Compound & Symmetry & expt. & Method & Volume [Å³ per atom] \\
\hline
orthorhombic Ti2SnGeO8 & No. 71 & - & r2SCAN & 11 \\
trigonal In9AlGa2Te3Se9 & No. 157 & - & PBE+D3(BJ) & 30 \\
alpha-quartz GeO2 & - & volume 13.54 Å³/atom (298 K, diffraction) & PET-OMat-S+D3(BJ) (machine-learned potential) & 14 \\
rhombohedral In2O3 & - & volume 12.61 Å³/atom (diffraction) & PBEsol & 13 \\